B20 CoSi (space group P213); PBEsol; lattice constant a: 4.3857 Å [experiment: a = 4.444 Å (B20)]
anatase TiO2 with 2 Er for Ti and 1 O vacancy in 8 formula units, lowest arrangement found, stress-free, space group P1, the ideal anatase cell's axes a ≤ b; LDA (remark: not checked against measurements; the anatase cell is probably only metastable; the anatase cell is partly reconstructed); lattice constant a: 3.554 Å; cell parameter along the b axis: 3.712 Å; c lattice parameter: 10.458 Å; cell volume per formula unit: 34.36 Å³; maximum deviation of the cell angles from 90°: 3.9 deg
CuAu-type LiBi; r²SCAN; lattice constant a: 3.3302 Å; c lattice constant: 4.3097 Å [experiment: a = 3.361, c = 4.24 Å (α, L1_0)]
layered hexagonal (held flat) AlN with In on 16.7% of the cation sites, clamped to the wurtzite phase's (0001) plane at +3% biaxial strain, one quasi-random Al40In8N48 cell; r2SCAN+rVV10 (remark: not checked against measurements); a: 3.267 Å; c-axis lattice constant: 4.464 Å
rs-Al0.75Sc0.25N with 4.17 cation% Y, stress-free, one quasi-random Al34Sc12Y2N48 cell; r2SCAN+rVV10 (remark: not checked against measurements); a: 4.216 Å
cubic Lu4Rh7Ge6 (space group Im-3m, cubic); r²SCAN; lattice constant a: 8.258 Å [experiment: a = 8.244 Å (diffraction)]
orthorhombic Pca2₁ HfO2, (111) film at +1% biaxial strain; LDA (remark: not checked against measurements); a: 5.206 Å; unit-cell edge b: 4.997 Å; c-axis lattice constant: 5.013 Å
rock-salt LaSb (space group Fm-3m); r²SCAN (remark: without dispersion, so weakly bound layers or chains may lie too far apart); lattice constant a: 6.564 Å [experiment: a = 6.499 Å (NaCl type, single crystal, 298 K)]